| crystal | space group | case | method | remark | result | lab value |
|---|---|---|---|---|---|---|
| Cu2CdSnSe2Te2 | Fmm2 | - | PBEsol+D3(BJ) | doubtful: it includes the strain energy of another functional's geometry | energy of formation -0.15 eV per atom | - |
| lithium antimonide | Fm-3m, #225 | - | SevenNet-0 (machine-learned potential) | without LO-TO splitting | top optical phonon 293 cm⁻¹ | - |
| PdTl2Cl3Br | Amm2, #38 | uniaxial strain ∥ [001]: -0.8% | DFT (r2SCAN) | - | static permittivity 11.7 | - |
| Rb2AsCl5 | I4mm, #107 | fixed Rb2AsBr5 cell | DFT (r2SCAN) | - | mean distance to the nearest neighbour 2.722 Å; mean distance from the Cl site to its first shell of neighbours 2.453 Å | - |
| PtZrGe2 | P4/nmm, #129 | - | DFT (PBEsol) | - | elastic constant C33 208.5 GPa; elastic constant C44 87.15 GPa; Poisson's ratio (Hill average) 0.268; longitudinal speed of sound in a polycrystal 4.852 km/s; transverse speed of sound in a polycrystal 2.733 km/s; elastic Debye temperature 352.3 K | - |
| Zr4N | Pm-3m, #221 | - | DFT-LDA | - | volume 17.9 Å³ per atom | - |
| Zr2Ta3CN4 | P3m1, #156 | fixed Ta3Nb2CN4 cell | DFT (PBEsol) | - | resistivity from phonons at 300 K (in the basal plane) 22.17 μΩ cm; electron-phonon coupling constant λ 0.423; electrons' mean free path at 300 K 4.300 nm | - |
| MnNa2I5Br | I4mm, #107 | - | DFT (PBEsol) | - | energy of formation -0.85 eV per atom | - |
| Pb4SrSeS4 | Imm2, #44 | - | GAM | - | energy of mixing from SrPb4Se5 and SrPb4S5 in the Immm structure 0.009 meV/atom | - |
| LiIrS2 | P-3m1 | - | hybrid DFT (HSE06) | - | volume 15.8 Å³ per atom | - |
| Sn3SiGe4 | Amm2, #38 | - | hybrid DFT (HSE06) | - | volume 26.9 Å³ per atom | - |
| CuPtLa2 | Amm2, #38 | biaxial ε_∥ = -2.4%, (100) plane | mBEEF | - | volume 24.3 Å³ per atom | - |
| TlAsSe2 | R3m, #160 | - | DFT (r2SCAN) | without LO-TO splitting | top optical phonon 206 cm⁻¹ | - |
| α-magnesium chloride | - | - | HSE06+D3 | - | volume 22.9 Å³ per atom | volume = 21.88 Å³/atom (diffraction) |
| SrAl | P63/mmc | - | DFT (r2SCAN) | - | lattice constant a 4.502 Å; lattice constant c 16.96 Å; density 2.557 g/cm³; mean distance to the nearest neighbour 3.030 Å | SrAl (phase not stated): density = 2.782 g/cm³ (X-ray density) |
| SnSrS3 | C2/m, #12 | - | hybrid DFT (HSE06) | - | density 4.065 g/cm³; mean distance to the nearest neighbour 2.583 Å; lattice constant a 11.37 Å; lattice constant b 6.858 Å; lattice constant c 6.526 Å; β of the conventional cell 103.8 ° | - |
| Rh2Cu3Al3 | P-62m | - | SevenNet-l3i5 (machine-learned potential) | without LO-TO splitting | top optical phonon 376 cm⁻¹ | - |
| TiAg | P-6m2 | 3 + 3 superlattice | DFT (r2SCAN) | - | resistivity times mean free path, ρλ (along c) 40.32 10⁻¹⁶ Ω m² | - |
| Sc2PdRh | P4/mmm | - | rMS-RPBEl | - | density of states within about 0.2 eV of the Fermi level 0.512 states/eV per atom; mean Fermi velocity 5.610 10⁵ m/s | - |
| RuLiF6 | P312, #149 | +2.4% biaxial (0001) strain at constant perpendicular cell length | r2SCAN-L | - | net moment 0.38 μB per atom | - |
| silver diphosphide | P21/c, #14 | +2% biaxial (100) strain at constant perpendicular cell length | DFT-LDA | - | calculated smallest direct gap 0.619 eV | - |
| CaPbSe2 | P4/mmm | - | DFT (PBEsol) | - | energy of formation -1.28 eV per atom | - |
| GaZnBa | Imm2, #44 | - | hybrid DFT (HSE06) | - | density of states within about 0.2 eV of the Fermi level 0.372 states/eV per atom | - |
| Ti4N2AsSb | P-6m2, #187 | - | HSE03 | - | volume 13.4 Å³ per atom | - |